{"compound": "Mg3ZnO4", "space_group": "Pmmm", "system": "+3.38% shear strain between [001] and [100]", "method": "MACE-MPA-0 (machine-learned potential)", "E(ε) − E(0) [meV per atom]": 2.378, "shear stress [GPa]": 2.311}
{"compound": "LiPdAl2", "space_group": "Fm-3m", "method": "PBE", "DOS near E_F (about ±0.2 eV) [states/eV per atom]": 0.224, "mean Fermi speed [10⁵ m/s]": 10.86}
{"compound": "fcc Cu", "system": "at 12 GPa", "experimental value": "Cu (Fm-3m) at ambient pressure: volume = 11.50 Å³/atom (diffraction)", "method": "GFN1-xTB (tight binding)", "cell volume per atom [Å³/atom]": 12.4}
{"compound": "tetragonal O6SnSr2Zr", "space_group": "I4/m", "method": "PBEsol", "remark": "doubtful", "hole effective mass m_h* harmonically averaged over directions [m_0]": 2.401}
{"compound": "hexagonal GeSSeZn", "space_group": "P-6m2", "system": "at 6 GPa", "method": "LDA", "cell volume per atom [Å³/atom]": 21.1}
{"compound": "monoclinic AlAuCl4", "space_group": "C2/m", "system": "at 4 GPa", "method": "GLLB-SC", "remark": "doubtful", "hole effective mass m_h* harmonically averaged over directions [m_0]": 2.282}
{"compound": "trigonal Ce2LaO3", "space_group": "P-3m1", "method": "PBEsol", "remark": "without LO-TO splitting", "top zone-centre optical mode [cm-1]": 386}
{"compound": "WC-type NNb", "space_group": "P-6m2", "method": "PBE", "DOS near E_F (about ±0.2 eV) [states/eV per atom]": 0.113}
{"compound": "PrFe2GaSb", "space_group": "I4mm", "method": "SCAN", "remark": "doubtful", "DOS near E_F (about ±0.2 eV) [states/eV per atom]": 0.899}
{"compound": "MgZnSiGeO6", "space_group": "R3", "method": "PBE", "cell volume per atom [Å³/atom]": 9.7}
{"compound": "tetragonal Al2NiRu", "space_group": "P4/mmm", "system": "+1.6% biaxial strain in the (001) plane, other dimensions held", "method": "PBE", "average nearest-neighbor distance [Å]": 2.585, "shortest Al nearest-neighbour distance [Å]": 2.582, "maximum first-shell Al–neighbour separation r_max [Å]": 3.050}
{"compound": "orthorhombic NaS2Sn", "space_group": "Imma", "method": "SevenNet-l3i5 (machine-learned potential)", "ΔH_f [eV/atom]": -0.72}
{"compound": "trigonal AlGa2In3N6", "space_group": "P31m", "method": "PBE0@PBE", "calculated direct band gap [eV]": 2.268}
{"compound": "BaCoSO", "space_group": "Cmcm", "system": "no spin", "experimental value": "BaCoSO (Cmcm): band gap = 1.3 eV (single crystal, 295 K, optical conductivity from reflectance)", "method": "PBE", "calculated bandgap [eV]": 0.00}
{"compound": "Al2SeS", "space_group": "P3m1", "method": "PBE+D3(BJ)", "hole effective mass m_h* harmonically averaged over directions [m_0]": 0.519}
{"compound": "tetragonal AsRbSeZn2", "space_group": "I-4m2", "method": "r2SCAN+D3(BJ)", "remark": "doubtful: the gap is so narrow that the bands may be crossed or inverted", "calculated bandgap [eV]": 0.13}